Calculated properties

formula, symmetry, system, functional, remark, result, experiment
Sn4TeSe3, Pm, "temperature: 900, bands: hse06, carriers: electrons, doping: 19", "strained cells' levels (r²SCAN, without spin-orbit coupling)", -, deformation potential constant E1 for electrons 3.1 eV, -
HfZr7O16, #119, -, DFT (r2SCAN), -, B0 190 GPa, -
Ba2Nb5V3O12, #65, -, DFT (r2SCAN), -, "RMS Fermi velocity vF,rms 4.26 10⁵ m/s; ħω_p,a 2.96 eV; Drude plasma frequency for E ∥ b 2.92 eV; ωp (E ∥ c) 2.31 eV", -
HfZr2N4, C2/m, (001) surface, DFT (r2SCAN), may be polar, surface energy per unit area 1.8 J m⁻², -
lanthanum metaborate, #9, -, hybrid DFT (HSE06), -, formation energy from the elements -2.8 eV atom⁻¹, -
Ra2SrMoO6, #87, -, r²SCAN+U, -, net magnetic moment μ 0.0 μB/atom, -
AcVO4, #14, -, DFT (r2SCAN), -, formation energy from the elements -3.3 eV atom⁻¹, -
scandium monoselenide, #194, spin-orbit: if heavy, r²SCAN with the coupling to phonons, -, "linear specific heat coefficient γel (r2SCAN, incl. any SOC correction) 3.78 mJ/(mol K²)", -
Y2NCl2, P-3m1, -, r²SCAN+D4, -, density 4.23 g/cc; decomposition energy (negative if stable) -24 meV atom⁻¹; electronic density of states at the Fermi level N(EF) 0.25 per eV per atom, -
ZrMo8O26, #2, -, r²SCAN+rVV10, -, lowest optical phonon frequency at Γ 41 cm⁻¹; maximum phonon frequency ω_max at Γ (with NAC) 1019 cm⁻¹; out-of-plane static dielectric constant 111.98, -
CdZnI4, #110, -, r²SCAN with spin-orbit coupling, -, valence-band-edge spin splitting calculated with r²SCAN 0.000 meV; linear spin-splitting coefficient at the valence band maximum (r2SCAN) 0.01 eV Å; proportion of Rashba-type spin texture at the VB edge calculated with r²SCAN 0.00 %; spin splitting at the bottom of the conduction band with the r2SCAN meta-GGA 0.000 meV; linear spin-splitting coefficient at the conduction band minimum (r2SCAN) 0.06 eV Å, -
kagome-staircase nickel orthovanadate, -, -, r²SCAN+U, -, B0 142 GPa, "bulk modulus = 139 GPa (orthorhombic kagome staircase, 298 K, third-order Birch-Murnaghan fit, synchrotron X-ray diffraction)"
NaAgCu2O4, #2, -, r²SCAN+U, -, density 5.80 g/cc; electronic density of states at the Fermi level N(EF) 0.127 per eV per atom, -
3R-WS2, R3m, temperature: 300, r²SCAN+rVV10, -, c-axis lattice thermal conductivity at room temperature from the Boltzmann transport equation with r2SCAN 2.64 W m⁻¹ K⁻¹; κL enhancement of the isotopically pure crystal over natural abundance at room temperature in r2SCAN with van der Waals interactions 35.7 %, "WS2 (P63/mmc): thermal conductivity = 2.9 W/(m K) (along c, 295 K, frequency-domain thermoreflectance)"
Cu2PdO3, #15, -, r²SCAN+U, -, B0 170 GPa, -
Mg2PbAs2, #164, -, r²SCAN+rVV10, -, theoretical band gap 0.8 eV, -
ThScRu4, #216, -, DFT (r2SCAN), -, theoretical band gap 0.0 eV, -
LiBa3Ru2O9, Cmcm, -, DFT (r2SCAN), -, rigidity modulus 45 GPa; tensile modulus 115 GPa, -
Mg2InB2, R-3m, spin-orbit: if heavy, DFT (r2SCAN), -, "electron-phonon resistivity at room temperature along the direction of highest conductivity 6.92 μΩ-cm; ratio of the resistivity along the least conductive direction to that along the most conductive 3.07; Ziman resistivity ρe-ph at T = 77 K (r²SCAN plus SOC correction, if any) 1.56 μΩ-cm; (1/ρ)(dρ/dT) of the phonon-limited resistivity at room temperature in r2SCAN with any SOC correction 0.392 % per K; electron transport relaxation time τtr at room temperature (Drude model, r2SCAN, incl. any SOC correction) 11.2 fs; ħω_p (r2SCAN, incl. any SOC correction) 7.01 eV", -
Na2LiMnF5, #46, -, r²SCAN+U, -, density 3.02 g/cc; decomposition energy (negative if stable) 49 meV atom⁻¹, -
3R-copper indium oxide, -, -, hybrid DFT (HSE06), -, theoretical lowest direct bandgap 2.64 eV; theoretical band gap with SOC 1.68 eV, -
CrTaO4, P42/n, -, r²SCAN+U, -, formation energy from the elements -2.8 eV atom⁻¹, -
KZn13, Fm-3c, spin-orbit: if heavy, DFT (r2SCAN), -, "r2SCAN electron-phonon resistivity at room temperature in the lowest-resistivity direction, including any SOC correction 14.02 μΩ-cm; resistivity along the most resistive direction divided by that along the least resistive (r²SCAN, any spin-orbit correction included) 1.00; phonon contribution to the electrical resistivity at 77 K (Ziman formula) 2.38 μΩ-cm; (1/ρ)(dρ/dT) of the phonon-limited resistivity at room temperature in r2SCAN with any SOC correction 0.356 % per K; electron transport relaxation time τtr at room temperature (Drude model, r2SCAN, incl. any SOC correction) 26.6 fs; ħω_p (r2SCAN, incl. any SOC correction) 3.62 eV", -
NaSbTeO6, Pnn2, -, r²SCAN+rVV10, -, net magnetic moment μ 0.0 μB/atom, -
Zr3GeN2, #194, (20-21) slab, DFT (r2SCAN), -, surface energy per unit area 1.7 J m⁻², -
Fe5Co4Al, R3m, -, DFT (r2SCAN), -, formation energy from the elements -0.2 eV atom⁻¹, -
HfMoTe2S2, #164, -, rev-vdW-DF2, -, formation energy from the elements -0.9 eV atom⁻¹, -
MgAl2SiO6, R3, (10-17) surface, DFT (r2SCAN), may be polar, surface energy per unit area 2.0 J m⁻², -
Y2ZrN2F2, #166, -, r²SCAN+D4, -, net magnetic moment μ 0.0 μB/atom, -
alpha2-Ti3Ga, -, -, "r²SCAN, from the Fermi surface", -, average plasma frequency ωp 2.43 eV, -
Hf2Sb3, P4/nmm, -, r²SCAN+rVV10, -, B0 92 GPa, -
Ba3Ru4O12, #229, (411) slab, DFT (r2SCAN), -, surface energy per unit area 0.9 J m⁻², -